compound, space group, case, lab value, functional, remark, result
RbLi2As, R3m, -, -, WC, -, V/N 27.1 Å3/atom
OsCuAl, P4/nmm, -, -, DFT-HSE06, -, C33 211.9 GPa; C44 127.9 GPa; polycrystalline Poisson's ratio ν (Hill average) 0.266; v_L (polycrystal) 5.326 km/s; transverse acoustic velocity v_T in polycrystalline form 3.009 km/s; elastic Debye temperature θ_D 421.4 K
ZrIn2Ga, I4/mmm, -, -, DFT-PBEsol, -, V/N 20.1 Å3/atom
anti-B-sesquioxide-type Mg3N2, -, -, Mg3N2 (Ia-3): formation enthalpy -461.1 kJ/mol (298 K), DFT-PBEsol, -, ΔE_f -0.73 eV per atom
Ge3S3Se2Te, P3m1, -, -, SevenNet-l3i5 (machine-learned potential), doubtful: it includes the strain energy of another functional's geometry, ΔE_f -0.11 eV per atom
Cd4S3Se, I4/mmm, -2% uniaxial strain along [100], -, DFT-PBEsol, without LO-TO splitting, highest phonon wavenumber at q = 0 (without LO–TO splitting) 242 cm-1
BeZnSe2, I-42d, on the lattice of BeCdSe2, -, DFT-PBEsol, -, theoretical minimum direct band gap 1.861 eV
ScCoZn, Imma, -, -, PET-OMat-S (machine-learned potential), -, ΔE_f -0.31 eV per atom
CdMg3S2Te2, Pm, -, -, DFT-PBEsol, -, min. optical phonon freq. at Γ (imag. as negative) 37.77 cm-1
CdZn7Se2Te6, Pmm2, +1.6% biaxial strain in the (010) plane, -, MACE-MPA-0 (machine-learned potential), -, V/N 29.7 Å3/atom
RhCu2In, P4/mmm, -, -, DFT (LDA), -, ΔE_f -0.16 eV per atom
Ga4CO4, I-4, -, -, DFT-PBEsol, -, modulus of rigidity (Hill average) 50.83 GPa; modulus of elasticity (Hill average) 131.4 GPa; C11 144.3 GPa; C12 79.59 GPa; C13 88.53 GPa
Ti2SnS5Te, P1, -, -, r2SCAN+D3(BJ), without LO-TO splitting, highest phonon wavenumber at q = 0 (without LO–TO splitting) 371 cm-1
KLaTi2O6, Imm2, -, -, BEEF-vdW, -, ΔE_f -3.07 eV per atom
rock-salt CdSe, -, +1.2% biaxial strain in the (110) plane, unstrained CdSe (P63mc): volume 28.05 Å³/atom (diffraction), DFT-PBEsol, -, V/N 22.6 Å3/atom
CoTe5, P2/m, at 3 GPa, -, HISS, -, theoretical band-gap energy 0.00 eV
Al6P5As, C222, -, -, MS2, doubtful: it includes the strain energy of another functional's geometry, ΔE_f -0.74 eV per atom
La4Pd2Zn2BC, I4/mmm, +2.4% uniaxial strain along [100], -, MS0, -, N(E) within ~0.2 eV of E_F 0.570 states/eV per atom
NbWSe2Te2, P3m1, -, -, rev-vdW-DF2, -, min. optical phonon freq. at Γ (imag. as negative) 17.92 cm-1
ScGa2AlN4, P3m1, "-4.5% biaxial strain in the (0001) plane, other dimensions held", -, PET-OMat-S (machine-learned potential), -, E(ε) − E(0) 67.86 meV atom⁻¹; average in-plane stress (tensile positive) -21.78 GPa
SrAl2C2, P-3m1, -, -, DFT-r2SCAN, -, elastic Debye temperature θ_D 714.4 K
Cs2NaInBr6, Fm-3m, -, -, GLLB-SC, -, theoretical band-gap energy 4.06 eV
ScAlSi, P-62m, -, -, r2SCAN+SOC, -, theoretical band-gap energy 0.00 eV
Pb4SnTe5, C2/m, -, "Pb0.8Sn0.2Te (alloy, Fm-3m): band gap 0.21 eV (300 K, p-type, electrolyte contact, near-surface region, capacitance-voltage extrapolation)", PBE0-1/3+SOC, "doubtful: differences from other cells or methods may come from unequal k-meshes, smearings or other settings", theoretical minimum direct band gap 0.671 eV